Computed values

* Al3CuNi [#156]: EAM (force field) (remark: without LO-TO splitting) top optical phonon 308 cm⁻¹
* ordered InP0.8As0.2 [#8]: GFN1-xTB (tight binding) volume 26.9 Å³ per atom
* In [I4/mmm]: r²SCAN elastic constant C44 9.58 GPa [expt.: C44 6.53 GPa (tetragonal, single crystal, 300 K, adiabatic)]
* β-AuCd: rVV10 density of states within about 0.2 eV of the Fermi level 0.258 states/eV per atom, mean Fermi velocity 14.94 10⁵ m/s, elastic constant C11 90.50 GPa, elastic constant C12 90.33 GPa, elastic constant C44 35.64 GPa [expt.: C11 90.3 GPa (bcc, single crystal, ordered), C12 82.9 GPa (bcc, single crystal, ordered), C44 43.9 GPa (bcc, ordered, single crystal)]
* Al3As2P [#119]: GGA-PBEsol bulk modulus 77 GPa
* AuClTe2 [#63], -0.5% uniaxial strain along [100]: PBE+D3(BJ) (remark: doubtful) density of states within about 0.2 eV of the Fermi level 0.118 states/eV per atom
* BrF4P [#129]: GGA-PBE density 2.666 g/cm³, mean distance to the nearest neighbour 1.802 Å, lattice constant a 6.501 Å, lattice constant c 5.507 Å, mean distance from the Br site to its 20 nearest neighbours 3.518 Å
* CdO2Sr [#123]: GGA-PBEsol energy of formation -1.92 eV per atom
* In5P4Sb [R3m], +2% biaxial strain in the (11-20) plane: GFN1-xTB (tight binding) volume 28.4 Å³ per atom
* C5GeSn6 [#8]: GGA-PBE density 6.412 g/cm³, mean distance to the nearest neighbour 2.243 Å, lattice constant a 16.29 Å, lattice constant b 3.682 Å, lattice constant c 7.494 Å, β of the conventional cell 103.3 °
* In2AlPSb2 [P3m1]: GGA-PBE elastic constant C44 22.31 GPa, Poisson's ratio (Hill average) 0.276, Vickers hardness (empirical estimate) 3.681 GPa, longitudinal speed of sound in a polycrystal 4.067 km/s, transverse speed of sound in a polycrystal 2.263 km/s, elastic Debye temperature 239.2 K
* CdZnTe2 [R3m]: PET-OMAD-S (machine-learned potential) lowest optical phonon at the zone centre (negative if imaginary) 36.34 cm⁻¹
* 1T-Se2Ti, +1% biaxial strain in the (0001) plane: DFT-LDA volume 20.4 Å³ per atom [expt.: unstrained Se2Ti (P-3m1): volume 21.60 Å³/atom (diffraction)]
* Ba2O3 [#109]: MACE-MPA-0 (machine-learned potential) elastic constant C44 8.22 GPa, Poisson's ratio (Hill average) 0.367, longitudinal speed of sound in a polycrystal 3.811 km/s, transverse speed of sound in a polycrystal 1.749 km/s, elastic Debye temperature 217.8 K
* C5Si3 [#215], -1.5% biaxial strain in the (001) plane: GGA-PBE lowest optical phonon at the zone centre (negative if imaginary) 379.0 cm⁻¹
* ordered Ge0.625Si0.375 [#156]: HSE computed smallest direct gap 0.944 eV
* orthorhombic tridymite (O2Si) [#20]: PBE0@PBE computed band gap 8.10 eV [expt.: O2Si (phase not stated): band gap 9.0 eV (300 K)]
* CsCl-type LiPb, -3.6% uniaxial strain along [110]: GGA-PBEsol density 8.391 g/cm³, mean distance to the nearest neighbour 2.971 Å, shortest distance from Li to its first shell of neighbours 2.971 Å, longest distance from Li to its first shell of neighbours 3.069 Å, mean transverse strain 1.062 %
* CGePbSn [#25]: SevenNet-0 (machine-learned potential) (remark: doubtful: it relaxed to a cell whose proportions differ from the given one's by over 8%) lowest optical phonon at the zone centre (negative if imaginary) 62.10 cm⁻¹
* ordered Al0.5In0.5As [#164]: rVV10 density of states within about 0.2 eV of the Fermi level 0.455 states/eV per atom
* Hg2SSe [P-4m2]: r²SCAN lowest optical phonon at the zone centre (negative if imaginary) 14.21 cm⁻¹
* TiWAl4 [F222]: r²SCAN density of states within about 0.2 eV of the Fermi level 0.584 states/eV per atom, spin polarisation near the Fermi level 5.08 %, largest spin moment on one atom 0.872 μB
* AgFLuN [#160]: PBE+D3(BJ) lattice constant a 3.441 Å, lattice constant c 17.50 Å, density 8.771 g/cm³, mean distance to the nearest neighbour 2.290 Å
* HfPt2SSe5, isolated sheet: r²SCAN (remark: doubtful) ionization potential 5.80 eV
* Mn2O3 [Ia-3], +1.5% uniaxial strain along [001], other dimensions held: GGA-PBEsol largest spin moment on one atom 3.292 μB, energy relative to the unstrained cell 2.031 meV/atom, uniaxial stress, positive in tension 4.208 GPa [expt.: unstrained Mn2O3 (Pbca): ordered moment 3.1 μB (for Mn, 2 K, neutron powder diffraction)]
* K5NBr2 [P4/mmm], at 2 GPa: PET-OMat-S (machine-learned potential) volume 30.5 Å³ per atom
* NiSi [#59], +3.6% biaxial strain in the (010) plane: GGA-PBEsol volume 11.5 Å³ per atom [expt.: unstrained NiSi (Pnma): volume 12.15 Å³/atom (diffraction)]
* CuAu-ordered GaP0.5As0.5: B3PW91 computed smallest direct gap 1.885 eV [expt.: GaP0.5As0.5 (alloy, F-43m): smallest direct gap 2.04 eV (polycrystal, 1e+17 carriers per cm³, 300 K, electroreflectance)]
* WZ AsIn: PET-MAD-S 1.6+D3(BJ) (machine-learned potential) (remark: without LO-TO splitting) top optical phonon 214 cm⁻¹ [expt.: AsIn (P63mc): highest zone-centre phonon 217.2 cm⁻¹ (nanostructure, 78 K, Raman scattering)]
* covellite CuS [P63/mmc], +3.6% uniaxial strain along [0001], other dimensions held: r2SCAN+D3(BJ) density of states within about 0.4 eV of the Fermi level 0.287 states/eV per atom, energy relative to the unstrained cell 10.96 meV/atom, uniaxial stress, positive in tension 5.926 GPa
* Li2N3 [#12]: DFT-LDA energy of formation -0.26 eV per atom
* tetragonal perovskite O3PbTi, -1% biaxial strain in the (001) plane: GGA-PBE volume 14.0 Å³ per atom [expt.: unstrained O3PbTi (P4mm): volume 12.66 Å³/atom (90 K, diffraction)]